First-principles data

Crystal; Space group; Functional; Calculated smallest direct gap [eV]; lab value
GeSi2; P3m1; GW (G₀W₀@PBE); 1.871; -
γ-Ge3N4; -; PBEsol; 2.132; -
SbVC2; P63mc; HSE06; 1.206; -
orthorhombic O5 V2; Pbam; PBEsol; 1.176; O5 V2 (Pmmn): smallest direct gap = 2.3 eV (powder, diffuse reflectance)